Simulation summary

tetragonal ZrAl2Mn3 [P4/mmm] by HSE06 hybrid DFT (remark: without LO-TO splitting) → top zone-centre optical mode 273 cm^-1
IrGa [P63/mmc] by HSE06 hybrid DFT (remark: doubtful: it includes the strain energy of another functional's geometry) → formation energy per atom -0.28 eV atom⁻¹; vs experiment: IrGa (Pm-3m): formation enthalpy -86.6 kJ/mol, or -0.4488 eV/atom (298 K, direct synthesis calorimetry)
CaAl2O4 [P21/m], +2.4% uniaxial strain along [100] by HSE06 hybrid DFT → theoretical lowest direct band-gap energy E_dir 6.844 eV
hexagonal Li2Te [P6_3/mmc] by PBEsol+D3 → theoretical bandgap 2.46 eV
In2Ga2AlN5 [R3m] by PET-MAD-S 1.6 (machine-learned potential) (remark: without LO-TO splitting) → top zone-centre optical mode 770 cm^-1
Zr3Ir2CuAl3 [P-62m] by TM → volume per atom 16.8 Å³/atom
tetragonal Rb2SrSnS4 [I-42m] by AFQMC → cohesive energy (E_coh) 3.744 eV atom⁻¹
trigonal NaSnAs [P3m1] by PET-OMat-S+D3(BJ) (machine-learned potential) → G_Hill 21.52 GPa, Young's modulus (Voigt–Reuss–Hill average) 52.48 GPa, C11 71.23 GPa, C12 19.73 GPa, C13 13.60 GPa, C33 49.58 GPa
monoclinic SrTa2S5O [Cm], under uniaxial strain of -1% in the [001] direction by SevenNet-l3i5 (machine-learned potential) → volume per atom 22.6 Å³/atom
orthorhombic SnGe5C2 [Cmm2], at 6 gigapascals by GFN1-xTB (tight binding) (remark: doubtful: it relaxed to a cell whose proportions differ from the given one's by over 8%) → volume per atom 16.3 Å³/atom
tetragonal HfZr2Al [I4/mmm] by r2SCAN+SOC → volume per atom 20.9 Å³/atom
YAu5 [P-62m] by DFT (PBEsol) → volume per atom 18.4 Å³/atom